* In7PBi4Sb2 in R3m: SevenNet-l3i5 (machine-learned potential) lowest optical phonon at the zone centre (negative if imaginary) 14.58 cm⁻¹
* MAX-phase Mo$_{2}$GaC, -2.4% [0001] uniaxial strain: DFT (r2SCAN) mean transverse strain 1.087 %
* Pt2PdTeSe5 in Cm: optPBE-vdW formation energy -0.3 eV per atom
* TiSn$_{3}$S$_{8}$ in P3m1, no. 156, +1% [1-100] uniaxial strain: PBEsol+DMFT largest lasting moment of a d shell in the paramagnet 0.017 μB, largest instantaneous moment of a d shell 1.412 μB
* Co4Al3Ge in P4/mmm, at 10 GPa: DFT (r2SCAN) net magnetic moment 0.2 μB per atom
* MgCl$_{2}$, two-dimensional structure: HSE12s ionization potential 9.4 eV
* KIBr6 in P-1: hybrid DFT (HSE06) (remark: doubtful: it includes the strain energy of another functional's geometry) formation energy -0.6 eV per atom
* Tl$_{2}$Cu$_{2}$SnSe$_{4}$ in C2/m, no. 12: hybrid DFT (HSE06) density of states within about 0.2 eV of the Fermi level 0.095 states/eV per atom
* TiV$_{2}$CrN$_{4}$ in Cmmm, no. 65: PET-OMat-S (machine-learned potential) formation energy -1.1 eV per atom
* Ru$_{2}$PtNiAl$_{4}$ in P4mm, no. 99: hybrid DFT (HSE06) elastic constant C33 384.9 GPa, elastic constant C44 105.0 GPa, Poisson's ratio (Hill average) 0.281, longitudinal speed of sound in a polycrystal 6.177 km/s, transverse speed of sound in a polycrystal 3.410 km/s, elastic Debye temperature 479.8 K
* Na4K2I5Cl in C2/m: DFT (r2SCAN) volume 35 Å³ per atom
* Cs$_{2}$Ag$_{2}$HfS$_{4}$ in C222, no. 21, at the lattice parameters of Cs$_{2}$Na$_{2}$HfS$_{4}$: GW (G₀W₀@HSE06) calculated smallest direct gap 3.977 eV
* YAl$_{5}$As$_{5}$Se in P1, no. 1: DFT (PBEsol) volume 19 Å³ per atom
* cadmium dolomite (Mg$_{0.5}$Cd$_{0.5}$CO$_{3}$), -1.5% [11-20] uniaxial strain: DFT (r2SCAN) lattice constant a 4.794 Å, lattice constant c 15.63 Å, density 4.153 g/cm³, mean distance to the nearest neighbour 1.468 Å, shortest distance from Mg to its first shell of neighbours 2.057 Å, longest distance from Mg to its first shell of neighbours 2.081 Å [expt.: unstrained Mg0.5Cd0.5CO3 (R-3): a = 4.779, c = 15.688 Å (295 K, powder XRD)]
* LiOsF$_{6}$ in R-3, no. 148: hybrid DFT (HSE06) calculated band gap 3.5 eV
* Nb$_{3}$C$_{4}$ in Immm, no. 71: PBEsol+DMFT largest lasting moment of a d shell in the paramagnet 0.059 μB, largest instantaneous moment of a d shell 1.664 μB, mass enhancement of the quasiparticles 1.054
* In$_{3}$Ga$_{3}$AsN$_{5}$ in Pm, no. 6: DFT (r2SCAN) calculated band gap 0.5 eV
* C$_{26}$H$_{34}$N$_{4}$ in P-1, no. 2, at 3 GPa: r2SCAN+rVV10 mean electron effective mass 1.75 electron masses
* Hf$_{2}$TiCrN$_{4}$ in Pmm2, no. 25, (100) biaxial strain, ε = -1.6%: SevenNet-l3i5 (machine-learned potential) energy relative to the unstrained cell 6.394 meV/atom, mean in-plane stress, positive in tension -6.124 GPa
* Cu2Sb-type MnAlGe, (001) biaxial strain, ε = -0.75%: DFT (PBEsol) calculated band gap 0.0 eV [expt.: unstrained MnAlGe (P4/nmm): band gap = 0 eV (metallic, no gap)]
* KAu$_{2}$P in I-42d, no. 122, (001) biaxial strain, ε = +0.75%: vdW-DF-C09 hole mass (harmonic mean over directions) 0.319 m_e
* InB$_{3}$N$_{3}$Sb in Cm, no. 8: DFT (r2SCAN) density of states within about 0.2 eV of the Fermi level 0.171 states/eV per atom
* YAu$_{2}$GaAl in P4/nmm, no. 129, (001) biaxial strain, ε = +1.6%: DFT (r2SCAN) (remark: doubtful) energy relative to the unstrained cell 3.477 meV/atom
* BaSrFeSbO6 in F-43m: DFT (r2SCAN) net magnetic moment 0.5 μB per atom